Q: What does GGA-PBE give for AlBP2 [P-3m1] (remark: doubtful: the cell's symmetry or starting geometry may have kept it from a lower structure)?
A: The density of states within about 0.2 eV of the Fermi energy is 0.316 states/eV per atom.

Task: estimate the Stillinger-Weber (force field) result for Cd₂Zn₅S₆Se [R3m].
Answer: Hill shear modulus 33.16 GPa, isotropic Young's modulus in the Voigt–Reuss–Hill (VRH) scheme 87.62 GPa, single-crystal elastic constant C11 132.9 GPa, single-crystal elastic constant C12 58.13 GPa, single-crystal elastic constant C13 55.55 GPa and single-crystal elastic constant C33 131.4 GPa

Task: estimate the GGA-PBE result for Sr₂SnZrO₆ [Fm3̄m].
Answer: formation energy per atom -2.73 eV atom⁻¹

Task: estimate the PET-MAD-S 1.6+D3(BJ) (machine-learned potential) result for palladium thiophosphate (Pd₃P₂S₈) [P3̄m1] (ε_[11̄00] = +3%, uniaxial).
Answer: volume 23.3 Å³/atom
Measurements on unstrained Pd3P2S8 (P-3m1) find a volume of 22.54 Å³/atom (diffraction).